Calculated properties

Experiment gives Cu3SbSe4 (I-42m) a formation enthalpy of -178.6 kJ/mol (powder, 298 K, EMF). Calculations on permingeatite (Cu₃SbSe₄) with r2SCAN meta-GGA yield a formation energy of -0.23 eV per atom.
With r2SCAN+rVV10, we obtain for AgBSe₂ (space group I4̄2d, tetragonal) a formation energy of -0.13 eV per atom.
With r2SCAN meta-GGA, we obtain for LiGaS₂ (lithium gallium sulfide) (space group P4̄m2, tetragonal) a formation energy of -1.18 eV per atom.
Calculations on KPd2Se3 (space group P-3m1) with optB86b-vdW yield a formation energy of -0.58 eV per atom.
When HgF2 (Fm-3m) is measured, the formation enthalpy is -105 kcal/mol (298 K). With r2SCAN meta-GGA, we obtain for HgF2 (space group Fm-3m) a formation energy of -1.61 eV per atom.
In the lab, MoTe2 (P21/m) shows a formation enthalpy of -84 kJ/mol (powder, 298.15 K, quoted from O'Hare and Hope). Calculations on MoTe2 (space group C2/m) with DFT (PBEsol) yield a formation energy of -0.27 eV per atom.
Calculations on WOF2 (space group C2/m) with r2SCAN+rVV10 yield a formation energy of -2.36 eV per atom.
With r2SCAN+rVV10, we obtain for Cs₂K₅O₂I₃ (space group I4/mmm, tetragonal) a formation energy of -1.51 eV per atom.
With HSE06 hybrid DFT, we obtain for Be₄P₂Te (space group P3m1, trigonal) a formation energy of -0.29 eV per atom.
Calculations on CuAlSi₂As₄ (space group Pc, monoclinic) with HSE06 hybrid DFT yield a formation energy of -0.24 eV per atom.
With r2SCAN meta-GGA, we obtain for RhPt3Al3Si (space group R3) a formation energy of -0.98 eV per atom.
Calculations on Li₂Hg₂AlP₃ (space group Imm2, orthorhombic) with r2SCAN meta-GGA yield a formation energy of -0.42 eV per atom.
Calculations on Sr₂Zr(CN₂)₄ (space group Pmna, orthorhombic) with r2SCAN meta-GGA yield a formation energy of -0.81 eV per atom.
Calculations on Bi₂Mg₂Te₅ (space group P3̄m1, trigonal) with r2SCAN+rVV10 yield a formation energy of -0.59 eV per atom.
Calculations on AuInO2 (space group P63/mmc) with r2SCAN meta-GGA yield a formation energy of -1.17 eV per atom.
Calculations on Na₂PbCl₆ (sodium hexachloroplumbate) (space group P3̄1m, trigonal) with r2SCAN+rVV10 yield a formation energy of -1.43 eV per atom.